Al in Im-3m, at 2.5 GPa by OFR2 → volume 15.7 Å³/atom; vs expt.: Al (Fm-3m) at ambient pressure: volume 16.60 Å³/atom (diffraction)